Computed values

With AM05, we obtain for the (101) SrCo2As2 surface (I4/mmm) (7.5 Å thick film) a density of states within about 0.2 eV of the Fermi level of 0.572 states/eV per atom and a largest spin moment on one atom of 0.000 μB.
With PBE, we obtain for Cd incorporated on the Zn sublattice (next to 1 Se and 3 Te) in ordered ZnSe0.5Te0.5 (R3m) (on 1 of 14 sublattice sites) a lattice constant a of 4.241 Å, a lattice constant c of 20.77 Å, a mean distance from the doped site to its 4 nearest neighbours of 2.748 Å and a change in volume per atom of 1.554 %.
With PBE, we obtain for the (110) surface of Fe2CoNi (P4/mmm) (4.1 Å film) a surface energy of 1.9 J/m2.
Calculations on a neutral S vacancy in 2H-LiNbS2 (P63/mmc) (32-atom cell) with HSE06@PBE yield a calculated widest gap near the Fermi level of 0.995 eV and a calculated gap between filled and empty levels of 0.995 eV.
With PBE, we obtain for the (001) MoGeSi surface (Cmcm) (11.6 Å thick film) a mean distance to the nearest neighbour of 2.582 Å, a distance between the film's outermost nuclei of 9.646 Å and a shortest distance between two atoms of 2.547 Å.
With PBE, we obtain for the (10-10) 1T-NiTe2 surface (13.3 Å thick film) a density of states within about 0.2 eV of the Fermi level of 0.559 states/eV per atom.
With PBE+D3(BJ), we obtain for a sheet of PbHgTe2 (R3m) (1 layer) an electron affinity of 4.7 eV.
Calculations on ordered YZn0.5Hg0.5 (Fm-3m) with PBE yield a density of 7.510 g/cm³, a mean distance to the nearest neighbour of 3.170 Å, a lattice constant a of 7.322 Å, a mean distance from Zn to its 8 nearest neighbours of 3.170 Å and a mean distance from Hg to its 8 nearest neighbours of 3.170 Å.
With r2SCAN, we obtain for a neutral Sn vacancy in gray tin (Sn) (32-atom supercell) a mean outward shift of the defect site's first shell of neighbours of -0.523 Å and a largest shift of a host atom of 0.523 Å.
Calculations on the (110) half-Heusler ScAuSn surface (F-43m) (4.5 Å thick film) with HSE06 (remark: doubtful: the step to a band edge, which was taken from another method's bands, may not hold here) yield a calculated band gap of 0.7 eV.
Calculations on the (110) α-Ta surface (7.0 Å thick film) with spline MEAM (force field) yield a surface energy of 2.6 J/m2. In experiments on Ta (Im-3m), the mean surface energy is 2.5 J/m² (solid-vapor, at the melting point).
Calculations on the (11-20) HfMoN2 surface (P-6m2) (3.6 Å thick film) with PBEsol yield a work function of 3.2 eV.
Calculations on monoclinic GaTe (C2/m) with PET-OMAD-S+D3(BJ) (machine-learned potential) yield a volume of 28 Å³/atom. Experimentally, it has a volume of 29.94 Å³/atom (diffraction).
With LDA, we obtain for the (001) pyrite-type GeO2 surface (4.8 Å thick film) an electron affinity of 6.7 eV.
With r²SCAN+rVV10+SOC, we obtain for Ru3Pt (Imm2) a density of states within about 0.4 eV of the Fermi level of 1.049 states/eV per atom.
Calculations on the (001) MnP-type PdSi surface (9.2 Å thick film) with PBEsol yield a surface energy of 1.8 J/m2.
Calculations on Ga incorporated on the Ge sublattice (next to 3 C and 1 Ge) in Ge2SiC (Cm) (doped with 6.25% gallium) with PBEsol yield a density of states within about 0.4 eV of the Fermi level of 0.187 states/eV per atom.
With PBE, we obtain for the (010) surface of M-type LuTaO4 (C2/c) (10.9 Å film) a calculated smallest direct gap of 3.858 eV.
With PET-OMat-S (machine-learned potential), we obtain for Pt3CoSi4 (Cm) a volume of 14 Å³/atom.
With revPBE+D3(BJ), we obtain for InAlO3 (R3c) a calculated smallest direct gap of 2.733 eV.
Calculations on P substituting for N in HfMoCN (P3m1) (1 in 9) with SCAN yield a density of states within about 0.4 eV of the Fermi level of 0.352 states/eV per atom.
With r2SCAN, we obtain for a 2D sheet of SnSb2S2Te2 (-0.5% in-plane biaxial strain) a calculated widest gap near the Fermi level of 0.483 eV and a calculated gap between filled and empty levels of 0.483 eV.
With PBE, we obtain for a neutral Hf-on-Mg antisite in MgHfOs2C4 (P4mm) (32-atom cell) a mean outward shift of the defect site's first shell of neighbours of -0.030 Å and a largest shift of a host atom of 0.073 Å.
With PBEsol, we obtain for a neutral Hg-on-Se antisite in Hg3Zn2CdS3Se3 (P31m) (36-atom cell, from the pure elements) a formation energy of 2.5 eV.